1. ordered Hf0.5Ti0.5Se2 [Pmmn, orthorhombic], external pressure of 5 GPa: DFT-PBE volume 23 Å³/atom
2. alpha-quartz SiO2 [P3_221, trigonal]: DFT-PBEsol volume 13 Å³/atom [measured: volume = 12.55 Å³/atom (diffraction)]
3. Ag6CrO5 [Cmcm]: PBE+U volume 14 Å³/atom
4. TeMoO6 [P4/mbm, tetragonal]: DFT-PBEsol volume 14 Å³/atom
5. WMoO6 [P4/n], +1.5% biaxial strain in the (001) plane: SevenNet-l3i5 (machine-learned potential) volume 15 Å³/atom
6. alpha-SnO: DFT (LDA) volume 17 Å³/atom [measured: volume = 18.13 Å³/atom (296 K, diffraction)]
7. NaCo5O3F5 [Cm]: SevenNet-0 (machine-learned potential) (remark: not the ground state) volume 12 Å³/atom
8. 8H-ZnS: Stillinger-Weber (force field) volume 20 Å³/atom [measured: volume = 19.71 Å³/atom (8-layer polytype, diffraction)]